First-principles data

r²SCAN gives the CePt2Si2(112) surface (P4/nmm, no. 129) a work function Φ of 3.92 eV. r2SCAN+rVV10 gives Er2CoGe6 (Amm2) an average volume per atom of 18.5 Å³/atom. r²SCAN gives YOS (Cmce) an enthalpy of formation of -2.89 eV/atom. r2SCAN, averaged at 300 K, over all directions predicts that Mg2HgZnS4 (I-42m) has an average hole effective mass of 1.08 m0. r²SCAN gives SmAgAs2 (Pnma, no. 62) an average volume per atom of 21.3 Å³/atom. r2SCAN+rVV10 gives NiPd2Te2 (P6_3/mmc, no. 194) a D_calc of 8.21 g/cm^3, a signed distance to the hull of all other phases (positive above) of 295 meV/atom, an atomization energy per atom of 3.78 eV/atom and a Fermi-level density of states of 0.55 per eV per atom. r²SCAN gives Ra3Ga2O6 (I4/mmm, no. 139) an enthalpy of formation of -2.39 eV/atom. r²SCAN gives the La2RhAu(10-1) surface (P2_1/m, no. 11) a work function Φ of 2.98 eV. Experimentally, BiO(NO3) (phase not stated) has a density of 4.93 g/cm³ (298 K). r2SCAN+D4 gives BiO(NO3) (Aem2, no. 39) a D_calc of 5.99 g/cm^3 and a signed distance to the hull of all other phases (positive above) of 39 meV/atom. r²SCAN gives Co2AlSi (Fm-3m, no. 225) an average volume per atom of 10.8 Å³/atom. r2SCAN+rVV10 predicts that Pr5CoSb2 (Pnma, no. 62) (remark: 4f moments left out) has a max. atomic moment of 1.30 Bohr magnetons, a saturation magnetization of 0.00 T, a magnitude of the spin polarisation of the Fermi-level density of states of 0.00 % and an energetic preference for ferromagnetism over the lowest-lying alternative ordering of -25 meV per magnetic atom. r2SCAN, against HSE06's band edges predicts that a substitutional Si impurity at the P site (Si_P) in zinc-blende AlP (F-43m, no. 216) has a deepest defect level measured from the nearest band edge of 0.94 eV, an acceptor transition level relative to the valence band maximum of 0.94 eV, a classical energy barrier to non-radiative capture at the defect of 0.69 eV and an acceptor PL peak energy of 0.99 eV. r²SCAN gives TlPdSe (C2/m) a calculated E_g of 0.00 eV. r²SCAN gives BiCu2O4 (I41/a) a max. atomic moment of 0.55 Bohr magnetons and a saturation magnetization of 0.00 T. r²SCAN gives Li8CrO6 (P6_3cm, no. 185) (remark: the magnetic order is undecided) a max. atomic moment of 1.48 Bohr magnetons, a saturation magnetization of 0.00 T and an energetic preference for ferromagnetism over the lowest-lying alternative ordering of 0.0 meV per magnetic atom. Measurements on AuAl2 (Fm-3m) find a volume of 18.00 Å³/atom (diffraction). r²SCAN predicts that purple plague (AuAl2) has an average volume per atom of 18.1 Å³/atom. r²SCAN predicts that D022 NbAl3 (I4/mmm) has a bulk modulus B of 137 GPa. r²SCAN gives the NbV2(210) surface (Fd-3m, no. 227) a γ_surf of 2.82 J/m². r²SCAN gives the (131) surface of LiPd2Ag3 (Cmmm) a γ_surf of 1.05 J/m². r2SCAN+rVV10 gives the pyrochlore Lu2Sn2O7(111) surface (remark: may be polar) a γ_surf of 1.76 J/m². r2SCAN+rVV10, against HSE06's band edges predicts that Li on Cd's site in Mg3CdSe4 (P-43m) has an acceptor transition level relative to the valence band maximum of 0.89 eV and a deepest defect level measured from the nearest band edge of 0.89 eV. HSE predicts that PtSeS (P3m1, no. 156) has a calculated E_g of 0.55 eV. r²SCAN predicts that CrSi15N32 (R-3, no. 148) has an average volume per atom of 7.4 Å³/atom. r²SCAN predicts that Sr2Pt2Sn (C2/c, no. 15) has an average volume per atom of 25.1 Å³/atom. r²SCAN predicts that the CuAsO4(010) surface (C2/c, no. 15) has a H2 adsorption energy ΔE_ads in the molecular state from r2SCAN of -0.06 eV. r²SCAN gives Sc8V7WO32 (P1, no. 1) an average volume per atom of 10.5 Å³/atom. r2SCANh predicts that Mg18Hg17SnS36 (C2, no. 5) has an enthalpy of formation of -0.94 eV/atom. r2SCAN+rVV10 gives Hf3Al2 (P4_2/mnm, no. 136) an average volume per atom of 19.4 Å³/atom. Measurements on GeTe (R3m) find a formation enthalpy of -32.64 kJ/mol (298 K). vdW-DF3-opt2 gives rhombohedral GeTe an enthalpy of formation of -0.10 eV/atom. r²SCAN gives Zr5Ge2Sb2 (Cmce, no. 64) an average volume per atom of 21.4 Å³/atom. an independent-particle absorption spectrum (r2SCAN+rVV10, shifted to HSE06's gap) predicts that wurtz-stannite Cu2MgSiSe4 (gap: HSE06, wavelength: 589, thickness: 500) has a calculated offset of the absorption edge above E_g of 0.20 eV, a refractive index at 589 nm of 2.80 and a birefringence at 589 nm of 0.078. PBE0 gives Ba17Ca9PdO27 (Cm, no. 8) an average volume per atom of 18.2 Å³/atom.